First-principles data

Compound	Symmetry	Case	experimental value	Theory	Remark	Result
rhombohedral LiAgBi₂O₆	R3	-	-	PBEsol+D3(BJ)	doubtful: it includes the strain energy of another functional's geometry	E_f -0.98 eV per atom
hexagonal HfTiB₄	P6/mmm	niobium substituting for titanium (Nb_Ti), 1 in 4	-	r2SCAN	-	near-Fermi-level density of states (DOS, window half-width ≈ 0.4 eV) 0.155 states/eV per atom
1T-titanium ditelluride	-	2D sheet, 2 layers	TiTe2 (1T-CdI2 type, P-3m1): work function 5.5 eV ((001) face, very-low-energy electron diffraction)	PBEsol+D3(BJ)-ATM	-	E_vac − EF 4.82 eV
vacancy-ordered double perovskite cesium hexabromoplatinate	-	-	optical gap 1.88 eV (powder)	HSE06@PBE	-	theoretical VBM–CBM gap 2.38 eV
NiAs-type chromium monotelluride	P6₃/mmc	(112̄0) face, 6.1 Å film	-	LDA	doubtful: it includes the strain energy of another functional's geometry	γ_surf 0.86 J/m2
orthorhombic YAl₂N₃	Cmc2₁	(110) face, 5.0 Å film	-	LDA	-	E_vac − E_VBM 3.76 eV
α-quartz SiO2	P3221	Ge substituting for Si, 1 in 9	-	PET-OMat-S (machine-learned potential)	-	substitution energy E_sub 3.68 eV
GeSb2S2Te2	-	neutral Te-on-S antisite (3-fold site) in a sheet, 28-atom cell	-	PBE+D3(BJ)	doubtful	E_vac − E_VBM 5.20 eV
BeBr2	Ibam	neutral F interstitial, 30-atom cell, Be-rich	-	PBE+D3(BJ)	-	formation energy -1.04 eV
TiPdSi2	P21/m	(010) surface, 7.0 Å film	-	r2SCAN	-	mean distance to the closest neighbouring atom 2.420 Å; z_max − z_min of the slab's atomic positions 5.683 Å; minimum nearest-neighbour distance 2.316 Å
trigonal SnGeSi	P3m1	neutral germanium vacancy (V_Ge) (next to 1 Ge and 3 Sn), 36-atom cell, from the pure elements	-	r2SCAN	doubtful: it includes the strain energy of another functional's geometry	formation energy 1.80 eV
rhombohedral Mg₂AlNbO₆	R3	silicon substituting for aluminum (Si_Al), 1 in 4	-	LDA	-	total spin magnetic moment of the cell 1 Bohr magnetons; largest single-site spin moment (m_max) 0.212 Bohr magnetons
Al₄TeSeS₂	-	2D sheet	-	HSE06	doubtful	E_vac − E_CBM 3.65 eV
orthorhombic SnGe₂SiO₈	Pmmn	-	-	SCAN	doubtful: it includes the strain energy of another functional's geometry	E_f -2.07 eV per atom
trigonal YAgGe	P31m	silicon substituting for germanium (Si_Ge) (next to 3 Ag and 6 Y), 1 in 9	-	r2SCAN	-	near-Fermi-level density of states (DOS, window half-width ≈ 0.4 eV) 0.142 states/eV per atom
orthorhombic HfSnS₄	Imma	(110) face, 5.1 Å film	-	HSE06@PBE	-	E_vac − E_CBM 4.49 eV